Calculated properties

1. CdS, (110) film, about 10 Å thick: PBE electron affinity 4.33 eV
2. cubic ZnS, (110) surface plane, 7.7 Å film: PBE electron affinity 3.67 eV [experiment: electron affinity 3.8 eV ((110) face, photoemission ionisation energy minus band gap)]
3. SrH2, (001) film, about 14 Å thick: HSE06 electron affinity 0.96 eV
4. BaTeS2 (P-42_1m, #113), (100) surface plane, 14.4 Å film: PBE electron affinity 3.99 eV
5. InAlN2 (Cm, #8), (010) surface plane, 6.6 Å film: HSE06@PBE electron affinity 3.94 eV
6. C, P substituting for C in a sheet, 1 in 32: PBE electron affinity 4.21 eV
7. BaSrHf2O6 (I-42m, #121), (100) surface plane, 5.8 Å film: PBEsol electron affinity 1.38 eV
8. SiO2, (010) film, about 9 Å thick: PBE electron affinity 4.99 eV
9. antifluorite Na2O, (111) surface plane, 16.0 Å film: PBEsol electron affinity 1.41 eV
10. Bi2Br2ClI3, sheet: PBE (remark: doubtful) electron affinity 4.07 eV
11. CdSb-type ZnAs, (001) surface plane, 11.5 Å film: HSE06@PBE electron affinity 3.99 eV
12. Al3As2Bi (I-4m2, #119), (100) surface plane, 4.2 Å film: RPBE electron affinity 3.23 eV